* HgTl₂SnI₄ [C2/m], (010) surface, 9.3 Å thick: HSE06 average nearest-neighbor distance 3.170 Å, distance between the top and bottom atomic planes of the slab 7.404 Å, minimum atomic pair distance r_min 2.923 Å
* BaGeAs, (112̄0)-oriented film, thickness ≈ 9 Å, P substituted for the outermost As: PBEsol E_vac − E_F 3.12 eV
* Zn₆S₂TeSe₃ [P1]: PBEsol ΔH_f -0.66 eV per atom
* Ag2InBSe4 [I-4]: PET-OMat-S (machine-learned potential) ΔH_f -0.24 eV per atom
* SnSSe [P3m1]: rev-vdW-DF2 theoretical width of the largest electronic gap close to E_F 0.313 eV, theoretical gap between the highest occupied and lowest unoccupied levels 0.313 eV; vs measured: SnSSe (alloy, P-3m1): band gap 1.59 eV (nanostructure, diffuse reflectance)
* Zn₃SSeTe [Imm2], (100) surface, 6.1 Å thick: PBEsol E_vac − E_VBM 5.25 eV
* PbCdSTe [R3m], (112̄0) surface, 6.3 Å thick: PET-OMat-S (machine-learned potential) surface energy γ 0.12 J m-2
* aluminum antimonide [P4₂/mnm], (001) surface, 10.9 Å thick: HISS+SOC theoretical smallest valence-to-conduction band gap at the same k-point 1.840 eV; vs measured: bulk AlSb (F-43m): smallest direct gap 2.22 eV (300 K, optical)
* Mg₆CdZnO₈ [C2/m], neutral interstitial F, 32-atom supercell, elemental reference states: LDA (remark: doubtful: it includes the strain energy of another functional's geometry) E_form 0.05 eV
* Sr4TaTi3O12 [Im-3m]: r²SCAN+D3(BJ) density of states within about 0.4 eV of the Fermi energy 0.169 states/eV per atom
* Cs₃TlGa₂O₆ [C2/m]: PBEsol (remark: doubtful) directionally averaged hole effective mass (harmonic mean) 0.742 m_e
* La₂Cr₂C₃ [C2/m], Fe replacing Cr, 1 in every 8 substituted: vdW-DF-cx (remark: doubtful: it includes the strain energy of another functional's geometry) ΔE_sub 0.01 eV